DFT results

Formula & Space group & System & experimental value & Method & Remark & Result \\
\hline
TiWSi$_2$C$_4$ & P3m1, No. 156 & - & - & PET-OMAD-S (machine-learned potential) & - & arithmetic mean of the Voigt and Reuss shear moduli 70.41 GPa; Young's modulus (Voigt–Reuss–Hill average) 189.5 GPa; elastic modulus C$_{11}$ 340.3 GPa; elastic modulus C$_{12}$ 123.9 GPa; elastic modulus C$_{13}$ 130.5 GPa; elastic modulus C$_{33}$ 396.2 GPa \\
cinnabar (HgS) & P3$_2$21, No. 154 & under biaxial strain of +3% in the (0001) plane & unstrained HgS (P3221): volume = 23.55 Å³/atom (diffraction) & rev-vdW-DF2 & - & volume 26 Å³/atom \\
MgScGe$_2$ & P4/mmm, No. 123 & - & - & hybrid DFT (HSE06) & - & calculated E$_{gap}$ 0.0 eV \\
CrCu$_3$Se$_4$ & P-43m, No. 215 & - & - & HISS & - & calculated E$_{gap}$ 0.0 eV \\
W$_3$IrPt$_2$ & P4/mmm, No. 123 & at the lattice parameters of Nb$_3$IrPt$_2$ & - & DFT (r2SCAN) & - & calculated E$_{gap}$ 0.0 eV \\
K2SCl6 & C2/m & - & - & DFT (r2SCAN) & without LO-TO splitting & highest phonon wavenumber at q = 0 (without LO–TO splitting) 348 cm⁻¹ \\
CaZrGeO$_5$ & C2/c, No. 15 & under biaxial strain of +1.6% in the (001) plane & - & DFT-PBEsol & - & direction-averaged optical dielectric constant 3.938; static refractive index n(0) averaged over directions 1.984 \\
V$_5$Ni & Cmmm, No. 65 & pressure: 6 GPa & - & DFT (r2SCAN) & - & volume 12 Å³/atom \\
CaO$_2$ & C2/c, No. 15 & - & - & DFT (r2SCAN) & - & incompressibility 100 GPa \\
B5P3Sb2 & R3m & - & - & DFT (r2SCAN) & - & volume 14 Å³/atom \\
BaLi$_2$HfSe$_3$S & Cm, No. 8 & - & - & DFT (r2SCAN) & - & speed of sound (shear waves, polycrystal) 1.749 km s⁻¹; θ$_D$ from elastic constants 195.4 K \\
CaCu$_2$In & Fm-3m, No. 225 & - & - & hybrid DFT (HSE06) & doubtful: it includes the strain energy of another functional's geometry & enthalpy of formation -0.2 eV/atom \\
In$_2$Al$_5$P$_7$ & R3m, No. 160 & - & - & DFT-PBEsol & - & calculated minimum direct band gap 1.915 eV \\
TiPd$_2$Sb & P4/mmm, No. 123 & - & - & hybrid DFT (HSE06) & - & lowest zone-centre optic mode frequency (negative when imaginary) 53.93 cm⁻¹ \\
Tl₂SeSO₅ & P1 & - & - & DFT-PBEsol & - & static dielectric constant ε$_0$ 17 \\
B8 BaO & - & -2.4% strain applied along the [1-100] axis & unstrained BaO (Fm-3m): highest zone-centre phonon = 146 cm⁻¹ (infrared TO mode) & hybrid DFT (HSE06) & without LO-TO splitting & highest phonon wavenumber at q = 0 (without LO–TO splitting) 441 cm⁻¹ \\
Ca2HfVN4 & P2/m & - & - & DFT (LDA) & - & calculated E$_{gap}$ 0.0 eV \\
Mn2OSe & I-42d & on the lattice of Cd2OSe & - & DFT-PBEsol & without LO-TO splitting & highest phonon wavenumber at q = 0 (without LO–TO splitting) 315 cm⁻¹ \\
SrZrSe$_2$ & P6$_3$/mmc, No. 194 & - & - & MS1 & - & enthalpy of formation -1.5 eV/atom \\
LiVF6 & C2/m & +1.2% uniaxial strain along [001] & - & DFT (r2SCAN) & - & calculated E$_{gap}$ 3.4 eV \\
B$_2$S$_3$ & Cmc2$_1$, No. 36 & -0.5% strain applied along the [100] axis & - & DFT (r2SCAN) & without LO-TO splitting & highest phonon wavenumber at q = 0 (without LO–TO splitting) 722 cm⁻¹ \\
HfSn$_3$O$_8$ & P2/m, No. 10 & - & - & DFT-PBEsol & - & volume 12 Å³/atom \\
ordered Mg$_{0.5}$Zn$_{0.5}$O & R3m, No. 160 & pressure: 4 GPa & Mg0.5Zn0.5O (alloy, P63mc): band gap = 4.5 eV (film) & hybrid DFT (HSE06) & - & calculated minimum direct band gap 3.350 eV \\
C49-TiSi$_2$ & - & +4.5% strain applied along the [001] axis & unstrained TiSi2 (Fddd): volume = 14.14 Å³/atom (diffraction) & r²SCAN+D3(BJ)-ATM & - & volume 14 Å³/atom \\
Pt2Ge & P63/mmc & - & - & optPBE-vdW & without LO-TO splitting & highest phonon wavenumber at q = 0 (without LO–TO splitting) 235 cm⁻¹ \\
Fe$_2$CoPtNi$_2$ & P4mm, No. 99 & under biaxial strain of -0.8% in the (110) plane & - & DFT (r2SCAN) & - & average DOS within approximately ±0.2 eV of the Fermi level 0.804 states/eV per atom; spin polarization P close to the Fermi level -64.06 %; maximum local spin moment 3.049 Bohr magnetons; strain energy per atom 0.849 meV/atom; direction-averaged in-plane stress σ$_{ip}$ (positive for tension) -1.238 GPa \\
K2CdGeS4 & I-4 & - & - & DFT-PBEsol & - & lowest zone-centre optic mode frequency (negative when imaginary) 58.11 cm⁻¹; direction-averaged optical dielectric constant 4.672; static refractive index n(0) averaged over directions 2.162; linear birefringence (e-ray index minus o-ray index) -0.101 \\
Hf2Ta3N4 & P-3m1 & - & - & SevenNet-0 (machine-learned potential) & - & enthalpy of formation -1.2 eV/atom \\
SrV$_2$O$_6$ & C2/m, No. 12 & under biaxial strain of +2.4% in the (010) plane & - & r²SCAN+D3(BJ) & without LO-TO splitting & highest phonon wavenumber at q = 0 (without LO–TO splitting) 938 cm⁻¹ \\
ThOsH$_6$ & R-3m, No. 166 & - & - & DFT-PBEsol & doubtful & harmonic mean of the directional hole effective masses 1.684 m_0 \\
ZnSiN2 & P3m1 & at 6 GPa & - & DFT (r2SCAN) & - & calculated E$_{gap}$ 1.3 eV \\
Zr$_2$PdAu$_3$ & P4mm, No. 99 & - & - & hybrid DFT (HSE06) & without LO-TO splitting & highest phonon wavenumber at q = 0 (without LO–TO splitting) 213 cm⁻¹ \\